First-principles data

Formula & Symmetry & Case & Method & Remark & Result & expt. \\
\hline
Co3Ni5Ge5Si3 & Pm, #6 & - & SevenNet-0 (machine-learned potential) & - & elastic Debye temperature θ_D 322.8 K & - \\
AlOCl & Pmmn, #59 & free-standing 2D crystal, 2 layers thick & r2SCAN+D4 & - & ionization energy 8.22 eV & - \\
LiInO2 & I41/amd, #141 & neutral vacancy on the lithium sublattice, 32-atom supercell at +1.2% equibiaxial strain parallel to (001), pure elements as reservoirs & PBEsol & - & defect formation enthalpy ΔH_f 4.59 eV & - \\
K2PdCl6(111) surface & Fm-3m, #225 & film 23.0 angstroms in thickness & r2SCAN & doubtful: it includes the strain energy of another functional's geometry & surface energy 0.10 J m⁻² & - \\
MgSiN2 & R-3m, #166 & - & r2SCAN & - & V/N 8.4 Å3/atom & - \\
SnSi2(100) surface & I-4m2, #119 & hydrogen-terminated film, 6.1 Å thick & PBEsol & - & surface energy referenced to the bulk and molecular H2 0.234 J m⁻² & - \\
AgTaS3 & Cmcm, #63 & phosphorus-for-sulfur substitution (4-fold site), with 16.7% phosphorus & r2SCAN & doubtful & DOS near E_F (about ±0.4 eV) 0.239 states/eV per atom & - \\
RbTlO & P4/nmm, #129 & chlorine-for-oxygen substitution, substitution level 1/8 & PBEsol & - & ΔE_sub -0.53 eV & - \\
GeSiO4 & Cmmm & N substituting for O (next to 1 Ge and 2 Si), under +2% of biaxial strain in the (001) plane ({001} on the underlying tetragonal axes), 6.25% N & PBEsol & - & lattice parameter along the a axis 6.183 Å; lattice parameter b 6.252 Å; unit-cell parameter c 2.784 Å; average distance from the dopant site to its 3 nearest neighbors 1.879 Å; relative change in mean atomic volume 0.521 % & - \\
GaAl6N7 & R3m, #160 & - & SevenNet-0 (machine-learned potential) & - & G_VRH 97.37 GPa; E_VRH 250.9 GPa; elastic tensor component C11 364.4 GPa; elastic tensor component C12 131.8 GPa; elastic tensor component C13 97.84 GPa; elastic tensor component C33 396.9 GPa & - \\
PtAuMg6 & P-6m2 & - & EAM (force field) & - & bulk modulus K 59 GPa & - \\
GeSb2Te4 & - & neutral vacancy on the tellurium sublattice (next to 6 Sb) in a sheet, supercell size: 28 atoms & BLYP & doubtful & work function Φ 4.03 eV & - \\
orthorhombic BaCl2 & Pnma & (010) surface, 9.3 Å film & PBEsol & - & electron affinity χ 1.65 eV & - \\
Hf2TeSe3 & P-3m1 & sheet, 1 layer & r2SCAN+rVV10 & - & calculated band gap 0.24 eV & - \\
3R-WS2 & R3m & sheet, 1 layer & LDA & - & ionization energy 5.94 eV & WS2 (R3m): ionisation energy 5.74 eV (film, 1 layer) \\
AuAg3 & P63/mmc & (0001) surface, 4.7 Å film & RPBE & doubtful: it includes the strain energy of another functional's geometry & surface energy 0.40 J m⁻² & - \\
TiCrBr2Cl4 & - & sheet & PBE & - & maximum local spin moment 2.839 Bohr magnetons & - \\
CeCu2Ge2 & I4/mmm & (100) surface, 4.2 Å film & PBE & - & work function Φ 3.99 eV & - \\
KCl(001) surface & - & film 9.4 angstroms in thickness & AM05 & doubtful: it includes the strain energy of another functional's geometry & surface energy 0.09 J m⁻² & surface energy 0.11 J/m² ((001) face, extrapolated to 0 K, cleavage or contact angle) \\
Al2B2N2AsP & P-6m2, #187 & tellurium-for-phosphorus substitution, substitution level 1/4 & PBE+D3(BJ) & - & ΔE_sub 2.88 eV & - \\
InGa2P3 & I-4m2, #119 & neutral vacancy on the indium sublattice, supercell size: 30 atoms & r2SCAN & - & average outward breathing displacement of the defect's nearest neighbours -0.283 Å; maximum host-atom displacement Δr_max 0.336 Å & - \\
MoNiSi & F-43m, #216 & - & PBEsol & - & lattice parameter along the a axis 5.539 Å; density ρ 7.141 g/cm^3; mean distance to the closest neighbouring atom 2.399 Å; minimum interatomic distance 2.399 Å & - \\
Ni3In2S2 & R-3m, #166 & neutral antisite nickel on the indium sublattice (6-fold site), supercell size: 28 atoms & PBEsol & - & DOS near E_F (about ±0.4 eV) 0.600 states/eV per atom; degree of spin polarisation around E_F -18.25 %; total spin moment per cell 0.724 Bohr magnetons; maximum local spin moment 0.806 Bohr magnetons & - \\
Ga4TeSSe2 & P3m1 & Br substituting for S, 1 in 4 & LDA & doubtful & total spin moment per cell 0.001 Bohr magnetons; maximum local spin moment 0.000 Bohr magnetons & - \\